r²SCAN gives ScUHf2N4 [R3m] (remark: the magnetic order is undecided) a highest magnetic moment on any atom of 1.58 μB, a magnetisation μ0M of 0.25 T, a magnitude of the spin polarization at the Fermi level of 3 % and an energy change from FM to the most stable non-FM ordering of 2 meV per magnetic atom.
GGA-PBE predicts that BaTm2NiO5 [Immm] has a cell volume per atom of 13 Å3/atom. In experiments on it, the volume is 13.41 Å³/atom (diffraction).
r2SCAN+rVV10 predicts that K2HfI6 [I4/m] has a cell volume per atom of 40 Å3/atom.
r²SCAN gives SrAu2 [Fd-3m] a G of 5 GPa and a Young's modulus (Y) of 14 GPa.
GGA-PBE gives BaSrAg2As2 [P-3m1] a cell volume per atom of 27 Å3/atom.
r²SCAN predicts that Ta4V2Ni3Si3 [Amm2] has a formation energy per atom of -0.5 eV atom⁻¹.
r²SCAN predicts that ZrICl [R3m] has a net spin moment of 0.0 μ_B/atom.
r²SCAN predicts that CaHfNi2Sb2 [R3m] has a density of 7.96 g/cm3, a decomposition energy ΔEd (compound minus competing phases) of -2 meV/atom and a cohesive energy of 4.57 eV atom⁻¹.
r2SCAN+rVV10 gives teepleite (Na2[B(OH)4]Cl) a formation energy per atom of -1.7 eV atom⁻¹.
r2SCAN+rVV10 predicts that TlAgCdSe2 [I-4m2] has a cell volume per atom of 25 Å3/atom.
r²SCAN predicts that Li2PdH2 [I4/mmm] has a density of 4.14 g/cm3, a decomposition energy ΔEd (compound minus competing phases) of -38 meV/atom and a total density of states (TDOS) at EF of 0.07 per eV per atom.
r2SCAN+rVV10 predicts that KNi3TlS2 [R-3m] has a cell volume per atom of 20 Å3/atom.
GGA-PBE gives La4BiAuO4 [Cmmm] a cell volume per atom of 23 Å3/atom.
r²SCAN gives karrooite (magnesium dititanate) a cell volume per atom of 11 Å3/atom. Experimentally, it has a volume of 11.37 Å³/atom (diffraction).
r²SCAN predicts that TiNbGaC [R-3m] has a G of 100 GPa and a Young's modulus (Y) of 250 GPa.
GGA-PBE gives CsH4IF4 [I-4] a formation energy per atom of -1.6 eV atom⁻¹.
GGA-PBEsol predicts that Cs2KCeI6 [Fm-3m] has a PBEsol bandgap without the f bands for the valence state in the Hubbard-I approximation of 3.2 eV.
r²SCAN predicts that Mg2NiGa [F-43m] has a density of 4.86 g/cm3, a cohesive energy of 2.85 eV atom⁻¹ and a total density of states (TDOS) at EF of 0.30 per eV per atom.
GGA-PBE predicts that RbOH (rubidium hydroxide) [Cmc21] has a formation energy per atom of -1.3 eV atom⁻¹. When RbOH (P21/m) is measured, the formation enthalpy is -98.9 kcal/mol (298 K).
r²SCAN gives Zr2Tl [I4/mcm] a density of 9.19 g/cm3, a decomposition energy ΔEd (compound minus competing phases) of 104 meV/atom, a cohesive energy of 4.56 eV atom⁻¹ and a total density of states (TDOS) at EF of 0.94 per eV per atom.
r²SCAN gives BaRh2SnSb [I4mm] a density of 7.90 g/cm3, a cohesive energy of 4.46 eV atom⁻¹ and a total density of states (TDOS) at EF of 0.59 per eV per atom.
r²SCAN gives Cs2HgSn [Cmcm] a density of 5.20 g/cm3, a decomposition energy ΔEd (compound minus competing phases) of -15 meV/atom and a cohesive energy of 1.62 eV atom⁻¹.
PBE0 gives bastnäsite-type yttrium fluoride carbonate a cell volume per atom of 10 Å3/atom.
r²SCAN gives HfTi3B4C2 [P63/mmc] (NM calculation) a bulk elastic modulus of 250 GPa.
r²SCAN predicts that TaVN3 [Cmcm] has a cell volume per atom of 9 Å3/atom.
GGA-PBEsol gives La4NpN5 [I4/mmm] a PBEsol bandgap without the f bands for the valence state in the Hubbard-I approximation of 0.0 eV.
GGA-PBE gives RbIO4 (rubidium metaperiodate) [I41/a] a cell volume per atom of 21 Å3/atom. As measured, it has a volume of 19.04 Å³/atom (diffraction).
r²SCAN predicts that Ba3Au2O6 [Pmmm] has an ion-clamped dielectric constant (r²SCAN) of 4.15.
r2SCANh gives Li5Lu5Mg2O12 [I-4m2] a computed Eg^dir of 5.52 eV, a density of 7.04 g/cm3 and a decomposition energy ΔEd (compound minus competing phases) of 33 meV/atom.
r²SCAN predicts that Gd2Ni2Pb [P4/mbm] has a density of 10.26 g/cm3, a decomposition energy ΔEd (compound minus competing phases) of 64 meV/atom, a cohesive energy of 4.47 eV atom⁻¹ and a total density of states (TDOS) at EF of 0.61 per eV per atom.
r2SCAN+rVV10 gives Be(OCN)2 [P-4m2] a formation energy per atom of -0.8 eV atom⁻¹.
r2SCAN+rVV10 gives V5O4(PO4)2 [P-1] a formation energy per atom of -2.6 eV atom⁻¹.